DFT results

monoclinic C12F8N4O2 [C2/m, No. 12] by rVV10 => lowest ω_opt(Γ) (< 0 if imaginary) -59.36 1/cm
monoclinic GePtS3Se [Pm, No. 6] by r2SCAN+rVV10 => average distance from the Ge site to its 8 nearest neighbors 2.698 Å
rhombohedral sodium trichloride [R-3m, No. 166], +1% uniaxial strain along [1-100], other dimensions held by DFT (PBEsol) (remark: doubtful) => orientationally averaged effective hole mass (harmonic average) 2.386 m₀
cubic Rb3CrSe4 [I-43m, No. 217] by DFT (PBEsol) => cell volume per atom 33.2 A^3/atom
triclinic PtNb2S6 [P-1, No. 2], P-1 order by rev-vdW-DF2 => cell volume per atom 19.2 A^3/atom
Pd4Cu5 [C2/m] by DFT (r2SCAN) => formation enthalpy -0.10 eV/atom
triclinic Ge4Zn2O4Br3Cl [P1, No. 1] by r2SCAN+rVV10 => cell volume per atom 18.4 A^3/atom
HgMnH6 [C2/m] by SCAN+rVV10 => net magnetization 0.38 Bohr magnetons per atom
monoclinic Cr2Fe3Co2 [Cm, No. 8] by DFT (PBEsol) => average distance from the Cr site to its 8 nearest neighbors 2.412 Å
1T-platinum(IV) sulfide by rev-vdW-DF2 => cell volume per atom 18.1 A^3/atom [experiment: volume 18.26 Å³/atom (diffraction)]
triclinic CsRbCd2SbAs [P1, No. 1] by DFT (PBEsol) => density of states N(E) averaged over approximately EF ± 0.4 eV 0.092 states/eV per atom, total-energy difference E − E(ordered Imm2) 0.174 meV/atom
rhombohedral CaPd4O8 [R-3m, No. 166], +3% biaxial strain in the (0001) plane by DFT (PBEsol) (remark: doubtful: the average over energy may be far from the value at the Fermi level itself, and can even change the other way) => density of states N(E) averaged over approximately EF ± 0.4 eV 0.722 states/eV per atom
monoclinic LaCoNiGa5 [C2/m, No. 12] by r2SCAN+rVV10 => calculated energy gap 0.00 eV
hexagonal BaAgP [P63/mmc, No. 194] by PET-OMat-S (machine-learned potential) => formation enthalpy -0.74 eV/atom
Ba4RhAu [C2/m] by hybrid DFT (HSE06) => calculated energy gap 0.00 eV
hexagonal ScAgZn4 [P63mc, No. 186] by r2SCAN+SOC => cell volume per atom 15.8 A^3/atom
orthorhombic WPd2Cu [Fmmm, No. 69] by DFT (r2SCAN) => mass per unit volume 13.53 g/cm^3, ⟨dNN⟩ 2.687 Å, a-axis lattice constant 5.373 Å, lattice parameter b 5.375 Å, lattice constant c 7.823 Å, average distance from the W site to its 12 nearest neighbors 2.714 Å
trigonal Ti6PdSn [P-3, No. 147] by r2SCAN+D3(BJ) => formation enthalpy -0.38 eV/atom
cubic zirconium monotelluride [Fm-3m, No. 225] by RPA@r2SCAN => ΔE relative to P-6m2 409.9 meV/atom
Ru4NiCu3Al8 [Amm2], +0.5% biaxial strain in the (010) plane by WC => density of states N(E) averaged over approximately EF ± 0.4 eV 0.350 states/eV per atom
cubic Sc3GeN [Pm-3m, No. 221] by hybrid DFT (HSE06) => lowest ω_opt(Γ) (< 0 if imaginary) 138.0 1/cm
trigonal ScCsSe2O8 [P-3m1, No. 164], on the lattice of ScTlSe2O8 by mTASK (remark: doubtful) => orientationally averaged effective hole mass (harmonic average) 2.664 m₀
rhombohedral Sr3FeRuO8 [R3m, No. 160] by MS0 (remark: doubtful: it includes the strain energy of another functional's geometry) => formation enthalpy -2.05 eV/atom
rhombohedral dimanganese trioxide [R-3, No. 148], -2% biaxial strain in the (0001) plane by SevenNet-l3i5 (machine-learned potential) (remark: doubtful) => lowest ω_opt(Γ) (< 0 if imaginary) 48.37 1/cm
triclinic C17H13F3O5S [P-1, No. 2], at 1 GPa by r2SCAN+D3(BJ) (remark: without LO-TO splitting) => highest-frequency Γ mode without LO–TO splitting 3255 1/cm
monoclinic AgSi2Bi2As [Cc, No. 9] by DFT (r2SCAN) => calculated energy gap 0.00 eV
Ca6In2O [Fm-3m], -1% biaxial strain in the (110) plane by HSE03 => cell volume per atom 27.5 A^3/atom
triclinic C4H5IN2O [P-1, No. 2] by HSE06+D3(BJ) => electron effective mass 1.42 m₀
Hf2CS MAX phase [P63/mmc, No. 194], -2% biaxial strain in the (0001) plane by PET-OMAD-S (machine-learned potential) => energy relative to the unstrained structure 12.46 meV/atom, half-trace of the in-plane stress tensor (compression negative) -7.038 GPa
hexagonal TiNi3SiGe [P-6m2, No. 187], at 6 GPa by DFT (r2SCAN) => a-axis lattice constant 4.104 Å, lattice constant c 4.951 Å, mass per unit volume 7.465 g/cm^3, ⟨dNN⟩ 2.386 Å, minimum distance from Ge to its nearest neighbors 2.369 Å, maximum first-shell Ge–neighbour separation r_max 2.687 Å
thortveitite-type YDS, at 3 GPa by hybrid DFT (HSE06) => electron effective mass 0.53 m₀
LuSc3Ru6Ni2 [R3m] by PET-OMat-S (machine-learned potential) => lowest ω_opt(Γ) (< 0 if imaginary) 78.25 1/cm